Computed values

crystal & space group & case & experiment & functional & remark & result \\
\hline
SnSi$_{2}$CGe$_{2}$ & Imm2 & (100) surface, d$_{slab}$ = 3.8 Å & - & WC & - & electron affinity 4.05 eV \\
zinc-blende GaAs & F-43m & (110) surface, 6.0 Å film & bulk GaAs (zincblende, F-43m): band gap 1.43 eV & HSE06@PBE & - & computed smallest direct gap 1.540 eV \\
cuprostibite (dicopper antimonide) & - & (001) surface, d$_{slab}$ = 6.1 Å & - & PBE+D3(BJ) & doubtful & density of states within about 0.2 eV of the Fermi level 0.376 states/eV per atom \\
Zn$_{2}$SSe & P3m1 & (11$\bar{2}$0) surface, d$_{slab}$ = 7.8 Å & - & HSE06@PBE & - & ionization energy 6.72 eV \\
Ca$_{2}$Au$_{2}$Pb & P4/mbm & - & volume 24.72 Å³/atom (293 K, diffraction) & PET-OMAD-S (machine-learned potential) & - & volume 24.1 Å³/atom \\
V2MnCoSb2 & R3m & (11-20) surface, 8.3 Å film & - & DFT-LDA & doubtful: it includes the strain energy of another functional's geometry & surface energy 2.18 J/m2 \\
KNaTaNbO$_{6}$ & Pmmm & - & - & GW (G₀W₀@PBE) & - & computed band gap 2.94 eV \\
W2MoSi6 & Fmmm & neutral Si vacancy (next to 3 Mo, 5 Si and 2 W), 27-atom cell, from the pure elements & - & GGA-PBEsol & doubtful: it includes the strain energy of another functional's geometry & defect formation energy 3.16 eV \\